| Compound | Symmetry | Case | Functional | Remark | Result | experimental value |
|---|---|---|---|---|---|---|
| Mg2ZnO3 | No. 139 | neutral Mg antisite on the Zn site, 30-atom simulation cell, +0.75% equibiaxial strain parallel to (001) | HSE06@PBE | - | theoretical max. energy gap near EF 4.710 eV; theoretical HOMO-LUMO gap 4.710 eV | - |
| MgAlPO5 | No. 14 | - | MACE-MPA-0 (machine-learned potential) | - | E_f -2.89 eV/atom | MgAlPO5 (phase not stated): formation enthalpy -2405 kJ/mol |
| SnSiO4 | I-4 | (100) surface, 5.3 Å film | HSE06@PBE | - | electron affinity χ 4.77 eV | - |
| MgGeN2(11-20) surface | No. 156 | d_slab = 8.0 Å | HSE06 | - | theoretical band-gap energy 1.97 eV | MgGeN2 (Pna21): band gap 4.28 eV (film, optical transmittance) |
| Ti3CN2 | Immm | neutral Ti vacancy (site 2 of 2), 30-atom cell | LDA | - | density of states within about 0.4 eV of the Fermi energy 0.270 states/eV per atom | - |
| In2Ga2AlAs5 | No. 160 | neutral In antisite on the As site (next to 1 Al and 3 In), supercell size: 40 atoms | PBEsol | - | theoretical HOMO-LUMO gap 0.000 eV | - |
| MnCo2Ni(110) surface | No. 25 | d_slab = 6.1 Å | PBE | - | magnetization M 1.89 μB per atom | - |
| 211 MAX phase Nb2CAl | - | neutral Nb vacancy, 32-site supercell, all Δμ = 0 relative to the elemental phases | r²SCAN | - | ΔEf 4.10 eV | - |
| NbPt2 | Immm | (010) surface, 4.0 Å film | PBE | - | density of states within about 0.2 eV of the Fermi energy 0.721 states/eV per atom | - |
| 3R-WS2 | No. 160 | nanosheet, 3-layer slab | LDA | - | hole eff. mass (directional harmonic avg.) 0.729 m₀ | - |
| GaBAs2 | P-4m2 | - | PBE | - | theoretical density 5.176 g/cc; mean nearest-neighbor separation 2.236 Å; average bond length from B to its 4 closest atoms 2.175 Å; average bond length from Ga to its 4 closest atoms 2.418 Å | - |
| NbW3S4Se4 | No. 156 | neutral Se vacancy (site 3 of 4), 36-site supercell, all Δμ = 0 relative to the elemental phases | LDA | doubtful: it includes the strain energy of another functional's geometry | ΔEf 3.30 eV | - |
| ordered Si0.5Ge0.5(11-20) surface | No. 166 | H-terminated 7.9 Å slab | HSE06@PBE | - | theoretical band-gap energy 1.81 eV | Si0.5Ge0.5 (alloy, amorphous): optical gap 1.43 eV (film, hydrogenated a-Si,Ge:H, about 50 at.% Ge, magnetron sputtered, Tauc plot) |
| Mg2AsI | R3m | - | PBEsol | - | arithmetic mean of the Voigt and Reuss shear moduli 9.32 GPa; aggregate Young's modulus Y (VRH) 24.81 GPa; C11 56.88 GPa; C12 31.64 GPa; C13 9.70 GPa | - |
| LaSiGeTaO8 | No. 119 | - | MACE-MPA-0+D3(BJ) (machine-learned potential) | - | elastic Debye temperature θD 521.1 K | - |
| MgHgTe2 | P-4m2 | - | RPBE | - | volume per atom 36.5 Å^3/atom | - |
| 2H-TaS2 | No. 194 | nanosheet, 3-layer slab | r²SCAN+D3(BJ)-ATM | - | density of states within about 0.2 eV of the Fermi energy 0.728 states/eV per atom | - |
| Bi2O2Se | No. 139 | - | SevenNet-0 (machine-learned potential) | - | volume per atom 19.1 Å^3/atom | volume 18.49 Å³/atom (diffraction) |
| SrIn2As2 | No. 194 | - | PBE0@PBE | doubtful: the k-points may have missed a band edge, or a crossing of bands | theoretical max. energy gap near EF 0.411 eV; theoretical HOMO-LUMO gap 0.411 eV | - |
| MoGeSi | No. 107 | neutral Ge antisite on the Si site, supercell size: 27 atoms | LDA | - | density of states within about 0.4 eV of the Fermi energy 0.186 states/eV per atom | - |
| Tl3Br2I | No. 187 | - | PBEsol | - | a-axis lattice constant 4.541 Å; length of lattice vector c 12.37 Å | - |
| ordered Ge0.3Si0.7 | No. 160 | neutral Si antisite on the Ge site (next to 4 Ge), supercell size: 40 atoms | PBE | - | theoretical max. energy gap near EF 0.407 eV; theoretical HOMO-LUMO gap 0.407 eV | Ge0.3Si0.7 (alloy, amorphous): optical gap 1.5 eV (film, hydrogenated amorphous alloy) |
| ordered In0.5Ga0.5S | No. 164 | nanosheet, 3-layer slab | r²SCAN+D3(BJ) | - | mean nearest-neighbor separation 2.429 Å; thickness d from the bottommost to the topmost atom 20.93 Å; average layer-to-layer distance 8.015 Å | - |
| monoclinic GaAlO3(001) surface | - | d_slab = 22.0 Å | PET-OMAD-S (machine-learned potential) | - | specific surface energy 2.09 J/m2 | - |
| hexagonal Ni2P | - | neutral P antisite on the Ni site (11-fold site), supercell size: 27 atoms | PBEsol | - | density of states within about 0.4 eV of the Fermi energy 0.525 states/eV per atom | - |
| TiTaC2 | R-3m | (11-20) surface, 4.6 Å film | r²SCAN | - | theoretical band-gap energy 0.00 eV | - |
| CuAl2 | No. 164 | - | PBEsol | - | a-axis lattice constant 2.846 Å; length of lattice vector c 6.149 Å | - |
| NiSnSb2(11-20) surface | No. 160 | d_slab = 8.3 Å | LDA | - | density of states within about 0.2 eV of the Fermi energy 0.513 states/eV per atom | - |
| GeSb2Se2Te2 | No. 166 | neutral Ge antisite on the Se site, 28-site supercell, all Δμ = 0 relative to the elemental phases | SevenNet-l3i5 (machine-learned potential) | - | ΔEf 0.42 eV | - |
| CaSrF4 | R-3m | (11-20) surface, 5.9 Å film | HSE06@PBE | - | electron affinity χ 0.86 eV | - |
| Ti2Nb2CoRu3 | Fmmm | - | PBEsol | - | average bond length from Co to its 8 closest atoms 2.664 Å | - |
| MgZnHgTe3(100) surface | No. 44 | d_slab = 11.2 Å | PBEsol | - | E_vac − E_VBM 5.20 eV | - |